B₇InN₈ [No. 38], pressurized to 4 GPa; rev-vdW-DF2; a-axis lattice constant: 2.586 angstrom; length of lattice vector b: 11.90 angstrom; length of lattice vector c: 9.345 angstrom; theoretical density: 3.493 g cm⁻³; average distance from each atom to its closest neighbor: 1.477 angstrom; shortest N–neighbor distance in the first coordination shell: 1.343 angstrom
InTe, sheet; PW91 (remark: without LO-TO splitting); highest Γ-point phonon frequency: 196 cm⁻¹
IPTi [No. 156]; LDA; m_h* (harmonic average over directions): 0.392 m0
zinc tin nitride (ZnSnN₂) [No. 160]; SevenNet-0 (machine-learned potential); ΔH_f: 0.08 eV/atom
As₂Be₂Ca [No. 164], under uniaxial strain of -1% in the [0001] direction; PET-OMAD-S+D3(BJ) (machine-learned potential); lowest zone-centre optic mode frequency (negative when imaginary): 98.61 cm⁻¹
GeSi₆Sn [No. 111]; HSE; computed band gap: 0.67 eV
La3ScO6 [Cm]; r²SCAN (remark: doubtful); conduction-band effective mass: 4.55 m0
GaIr₃ [No. 221]; MACE-MPA-0 (machine-learned potential); lowest zone-centre optic mode frequency (negative when imaginary): 55.75 cm⁻¹
Al₂TaTi [No. 12], under uniaxial strain of -1.5% in the [010] direction; LDA; N(E) within ~0.4 eV of E_F: 0.623 states/eV per atom
zirconium molybdate (ZrMo₂O₈) [No. 15], under uniaxial strain of -1% in the [100] direction; SevenNet-0 (machine-learned potential); energy relative to the unstrained structure: 0.329 meV/atom; axial stress under uniaxial loading (tensile positive): -0.736 GPa
TaN [P-6m2], on the lattice of WN; PET-OMAD-S (machine-learned potential); bulk modulus B: 397 GPa [experimental value: TaN (P-6m2): bulk modulus = 351 GPa (powder, in situ high-pressure X-ray diffraction)]
Co₂NiSi [No. 225]; PET-OMat-S (machine-learned potential); lowest zone-centre optic mode frequency (negative when imaginary): 204.4 cm⁻¹
Cu₂O₄SnZn [No. 99], pressurized to 6 GPa; PBE+D3(BJ); computed band gap: 0.00 eV
CoNiPdSi₆ [No. 156]; r²SCAN; N(E) within ~0.2 eV of E_F: 0.168 states/eV per atom
α-lead(II) fluoride, under biaxial strain of +3.6% in the (001) plane, other dimensions fixed; GGA-PBEsol; static dielectric constant κ: 51.3 [experimental value: unstrained PbF2 (fluorite, Fm-3m): static permittivity = 29 (single crystal, 298 K)]
Ti2PtNiSi4 [Pm], +0.5% biaxial strain in the (001) plane; LDA; N(E) within ~0.2 eV of E_F: 0.317 states/eV per atom; energy relative to the unstrained structure: 0.438 meV/atom; average in-plane stress (tensile positive): 1.101 GPa
Cd3Ga8 [Immm]; r²SCAN+rVV10; N(E) within ~0.4 eV of E_F: 0.329 states/eV per atom
GaSb3SeTe5, sheet; GGA-PBE (remark: doubtful); ionization energy: 4.83 eV
NbTi [No. 141]; MACE-MPA-0 (machine-learned potential); V/N: 17.6 Å^3/atom
Pd5PbSi [R3m]; GGA-PBE; theoretical density: 10.60 g cm⁻³; average distance from each atom to its closest neighbor: 2.556 angstrom; a-axis lattice constant: 4.353 angstrom; length of lattice vector c: 21.99 angstrom; Si-site bond length averaged over the 11 nearest neighbours: 2.701 angstrom
titanium carbide (TiC) [No. 225], same cell size and shape as TiN; MACE-MPA-0 (machine-learned potential); G_H: 239.4 GPa; Young's modulus E in the Hill approximation: 588.0 GPa; C11: 784.3 GPa; C12: 148.8 GPa; C44: 197.8 GPa; Poisson's ratio (Voigt–Reuss–Hill average): 0.228 [experimental value: unstrained TiC (Fm-3m): shear modulus = 182 GPa (isotropic average of measured elastic constants), Young's modulus = 460 GPa (sound velocity), C11 = 500 GPa, C12 = 110 GPa (single crystal), Poisson's ratio = 0.19 (ceramic, 298 K, hot-pressed, pulse echo overlap); unstrained TiC (halite, Fm-3m): C44 = 178 GPa (single crystal)]
BInP₂ [No. 160], (0001) biaxial strain, ε = -2%; GGA-PBE; a-axis lattice constant: 3.609 angstrom; length of lattice vector c: 19.09 angstrom; theoretical density: 4.340 g cm⁻³; average distance from each atom to its closest neighbor: 2.125 angstrom; shortest In–neighbor distance in the first coordination shell: 2.444 angstrom; longest In–X distance (X = first-shell neighbor): 2.541 angstrom
SnSiGe2 [Cm], -1% uniaxial strain along [100]; PET-OMat-S+D3(BJ) (machine-learned potential); V/N: 24.6 Å^3/atom
AgBiP₂Se₆, ultrathin sheet; GGA-PBE (remark: without LO-TO splitting); highest Γ-point phonon frequency: 437 cm⁻¹